Calculated properties

Al$_{7}$Ba$_{2}$Sn (P$\bar{4}$m2) by optPBE-vdW -> atomic volume 25.1 A^3/atom
Al$_{10}$MoNb$_{2}$Pt$_{2}$W (Fmm2), at p = 7.5 GPa by DFT (PBEsol) -> DOS within ~0.4 eV of E$_{F}$ 0.428 states/eV per atom
Cr$_{4}$V$_{5}$ (I4/mmm) by DFT (PBEsol) -> DOS within ~0.2 eV of E$_{F}$ 0.953 states/eV per atom
C$_{2}$N$_{2}$NbTi$_{3}$ (R3m), -1.5% axial strain in the [11$\bar{2}$0] direction by GFN1-xTB (tight binding) -> atomic volume 8.9 A^3/atom
Ag$_{3}$CuS$_{2}$ (I4$_{1}$/a), -0.8% (001) biaxial strain by SevenNet-0 (machine-learned potential) -> atomic volume 20.2 A^3/atom [expt.: unstrained Ag3CuS2 (I41/amd): volume = 18.41 Å³/atom (diffraction)]
CrGa$_{2}$S$_{4}$ (P$\bar{3}$m1) by rVV10+SOC -> DOS within ~0.2 eV of E$_{F}$ 0.573 states/eV per atom, max. atomic spin moment m$_{s}$ 3.186 Bohr magnetons, magnitude of the largest atomic orbital magnetic moment 0.020 Bohr magnetons
In4CuO7 (C2/m), at 16 GPa by DFT (PBEsol) -> DOS within ~0.4 eV of E$_{F}$ 0.064 states/eV per atom
AuGeYZn$_{2}$ (I4mm) by PET-OMat-S (machine-learned potential) -> lowest zone-centre optic mode frequency (negative when imaginary) 61.72 cm-1
BiPt$_{3}$Sb$_{2}$ (Cmcm) by MACE-MPA-0 (machine-learned potential) (remark: without LO-TO splitting) -> ω$_{max}$(Γ) 166 cm-1
In$_{2}$S$_{3}$Se$_{3}$Zr$_{2}$ (Pm), +3% (001) biaxial strain by DFT (PBEsol) -> atomic volume 24.5 A^3/atom
Pb3Si4C3 (R3m) by DFT (PBEsol) (remark: doubtful) -> DOS within ~0.2 eV of E$_{F}$ 0.270 states/eV per atom
Ag$_{2}$NiSn$_{4}$ (C2/m) by DFT (PBEsol) -> Debye temperature Θ$_{D}$ from the average sound velocity 225.9 K
Ti6Al2O (Fm-3m) by r2SCAN meta-GGA -> K$_{0}$ 142 GPa
Al$_{2}$O$_{6}$PbSn (P4/mmm) by SevenNet-l3i5 (machine-learned potential) -> heat of formation -1.84 eV atom⁻¹
Hf$_{2}$SSe$_{7}$Ta$_{2}$ (P3m1) by HSE06+D3(BJ) -> theoretical band gap 0.00 eV
CO$_{2}$ (carbon dioxide) (Pa$\bar{3}$), -1.5% axial strain in the [110] direction by DFT-LDA -> theoretical lowest direct bandgap 7.469 eV
TiTa2Fe3 (P4/mmm) by MACE-MPA-0 (machine-learned potential) -> lowest zone-centre optic mode frequency (negative when imaginary) 78.76 cm-1
Fe$_{3}$MnNi$_{3}$Pt (P$\bar{4}$m2) by PET-OMat-S (machine-learned potential) -> atomic volume 11.2 A^3/atom
75R-silicon carbide by MEAM (force field) -> atomic volume 10.4 A^3/atom [expt.: volume = 10.34 Å³/atom (diffraction)]
Sn2MgO3 (Pmn21), +2% biaxial strain in the (001) plane by DFT (PBEsol) -> onset energy of strong light absorption (abs. coeff. 10/μm) 1.491 eV, 589 nm reflectivity 28.27 %, optical extinction coefficient at a wavelength of 589 nm 0.781, refractive index n (λ = 193 nm) 1.545, optical extinction coefficient at a wavelength of 193 nm 1.100
Cl$_{6}$KNaSr$_{2}$ (R3), -1.6% (10$\bar{1}$0) biaxial strain by HSE06 hybrid DFT -> electron effective mass 0.44 m_0
Ge$_{5}$Si$_{5}$Sn$_{6}$ (P3m1), -1% (0001) biaxial strain by DFT (PBEsol) -> atomic volume 25.6 A^3/atom
C$_{10}$H$_{2}$Cl$_{2}$O$_{2}$S$_{2}$ (P2$_{1}$/c), at p = 8 GPa by HSE06+D3(BJ) -> theoretical lowest direct bandgap 0.779 eV
WMoSe4 (Pm) by HSE06+D3 -> crystallographic density D$_{x}$ 8.140 g cm⁻³, mean nearest-neighbour distance 2.509 angstrom, unit cell dimension a 6.538 angstrom, unit cell dimension b 13.13 angstrom, unit-cell parameter c 6.537 angstrom, β (conventional cell) 120.0 °
Hg$_{4}$Mg$_{2}$SSe$_{5}$ (P3m1) by HSE06 hybrid DFT -> theoretical lowest direct bandgap 0.451 eV
CrIrTiZn (F$\bar{4}$3m), parallel spins by r2SCAN meta-GGA -> atomic volume 14.2 A^3/atom
IrNb$_{3}$ (Pm$\bar{3}$n), -1% axial strain in the [111] direction by DFT (PBEsol) -> DOS within ~0.2 eV of E$_{F}$ 0.677 states/eV per atom, strain energy per atom 1.239 meV/atom, uniaxial stress (+ tensile, − compressive) -2.310 GPa
rock-salt niobium carbide, +0.8% (110) biaxial strain by MS-PBEl -> theoretical band gap 0.00 eV [expt.: unstrained NbC (NaCl type, Fm-3m): band gap = 0 eV (a metal, no gap)]
Fe$_{4}$Hf$_{3}$Zr (I4/mmm), I4/mmm configuration, 50% heteroatomic pairs by r2SCAN-L (remark: doubtful: it includes the strain energy of another functional's geometry) -> heat of formation -0.25 eV atom⁻¹
Mn3Al2Si (Cmmm), on the lattice of Mn3Al2Ge by HSEsol -> net magnetization 1.58 Bohr magnetons per atom
S$_{2}$Sn$_{3}$Te$_{4}$ (P3m1), ε = +4.5% along [11$\bar{2}$0], all other strain components zero by mBEEF -> DOS within ~0.2 eV of E$_{F}$ 0.228 states/eV per atom
GaNaO$_{4}$Pb$_{2}$ (I$\bar{4}$2m) by HSE12 -> atomic volume 17.5 A^3/atom